formula; symmetry; functional; remark; enthalpy of formation [eV per atom]; expt.
NbInSr2O6; P4/mmm, No. 123; PBEsol; -; -2.6; -
K2SbNbO6; Fm-3m, No. 225; MACE-MPA-0 (machine-learned potential); -; -2.1; -
InLiO; P4/mmm; PBEsol; -; -1.2; -
NbTiCa2O6; P4/mmm, No. 123; PBEsol; doubtful: it includes the strain energy of another functional's geometry; -3.1; -
PbB2SnO6; R-3, No. 148; SevenNet-0 (machine-learned potential); -; -2.0; -
L12 AlPt3; -; PBEsol; -; -0.7; AlPt3 (P4/mbm): formation enthalpy = -280 kJ/mol (quoted from the de Boer 1988 and Pretorius 1991 compilations)
SnSiO4; C222_1, No. 20; PBE; -; -2.0; -
ReMo2WS8; P3m1, No. 156; PBE; doubtful: it includes the strain energy of another functional's geometry; -0.7; -